{"formula": "Ca2Ga3Mg", "sg": "R-3m", "xc": "r²SCAN", "formation enthalpy [eV/atom]": -0.4}
{"formula": "LiPdZr4", "sg": "P4/mmm", "xc": "HSE06", "computed band gap Eg [eV]": 0.0}
{"formula": "AgAl4Cu2Ir", "sg": "Cmm2", "xc": "PET-OMat-S (machine-learned potential)", "formation enthalpy [eV/atom]": -0.3}
{"formula": "B2 InPd", "case": "biaxial ε∥ = -1%, (111) plane", "xc": "PET-MAD-S 1.6 (machine-learned potential)", "lowest zone-centre optic mode frequency (negative when imaginary) [cm-1]": 127.5}
{"formula": "As3Ga2In", "sg": "I-4m2", "xc": "evGW@r2SCAN", "computed band gap Eg [eV]": 1.0}
{"formula": "S3Se3V2Zr", "sg": "P3m1", "xc": "M06-SX", "net magnetic moment μ [μ_B/atom]": 0.2}
{"formula": "AlGa3P3Sb", "sg": "Amm2", "case": "cell parameters taken from Ga3AlAs3Sb", "xc": "HSE06", "computed direct band gap [eV]": 0.925}
{"formula": "titanium(IV) telluride", "sg": "P63mc", "xc": "r2SCAN+D3(BJ)", "lowest zone-centre optic mode frequency (negative when imaginary) [cm-1]": 21.32}
{"formula": "HfMg2Zn3", "sg": "P4/mmm", "xc": "HSE06", "remark": "without LO-TO splitting", "highest optical phonon frequency at Γ [cm-1]": 230}
{"formula": "AlAsGaSb", "sg": "Pmc21", "case": "+1% biaxial strain in (100), no Poisson relaxation", "xc": "r²SCAN", "remark": "without LO-TO splitting", "highest optical phonon frequency at Γ [cm-1]": 343}
{"formula": "NbRuTa", "sg": "Fmmm", "xc": "r2SCAN+rVV10", "volume per atom [Å3/atom]": 17}
{"formula": "BrCl3Se4V4", "sg": "Cm", "xc": "HSE06+D3(BJ)", "computed band gap Eg [eV]": 1.2}
{"formula": "Mg7S2Se3Te2", "sg": "R3m", "xc": "PBEsol", "lowest zone-centre optic mode frequency (negative when imaginary) [cm-1]": 22.07}
{"formula": "ordered Mg0.8Zn0.2O", "sg": "Immm", "case": "under an applied pressure of 4 GPa", "xc": "B3LYP", "computed direct band gap [eV]": 6.093}
{"formula": "BaPbTe2", "sg": "R-3m", "xc": "r²SCAN", "computed direct band gap [eV]": 2.018}
{"formula": "MnPd2Ga", "sg": "Fm-3m", "xc": "optPBE-vdW", "lowest zone-centre optic mode frequency (negative when imaginary) [cm-1]": 115.2}
{"formula": "yttrium orthoniobate", "sg": "P2/c", "case": "under an applied pressure of 5 GPa", "xc": "HSE06", "computed direct band gap [eV]": 5.356, "expt.": "YNbO4 (monoclinic fergusonite, C2/c) at ambient pressure: band gap 4.56 eV (powder, 300 K, diffuse reflectance)"}
{"formula": "Cd3MnO4", "sg": "Pmmm", "xc": "PBEsol", "electronic density of states near the Fermi level (within about 0.4 eV) [states/eV per atom]": 0.116, "maximum site-projected spin moment [μB]": 4.120}
{"formula": "AsKNa2", "sg": "Fm-3m", "xc": "LDA", "remark": "without LO-TO splitting", "highest optical phonon frequency at Γ [cm-1]": 167}
{"formula": "CuF6GaNa2", "sg": "C2/m", "case": "cell parameters taken from Ag2CuGaF6", "xc": "r2SCAN+D4", "lowest zone-centre optic mode frequency (negative when imaginary) [cm-1]": 18.66, "average high-frequency dielectric constant": 2.178, "isotropically averaged refractive index n(λ → ∞)": 1.476}
{"formula": "Mg2Zn3S3Te2", "sg": "R3m", "xc": "r²SCAN", "me* [m₀]": 0.23}
{"formula": "magnesium germanium diarsenide", "sg": "I-42d", "case": "under an applied pressure of 4.5 GPa", "xc": "Hartree-Fock", "remark": "without LO-TO splitting", "highest optical phonon frequency at Γ [cm-1]": 331}
{"formula": "Al2Ga2InP5", "sg": "R3m", "xc": "r2SCAN+D4+SOC", "computed direct band gap [eV]": 1.680}
{"formula": "MgPb3S2Se2", "sg": "R-3m", "xc": "r²SCAN", "volume per atom [Å3/atom]": 26}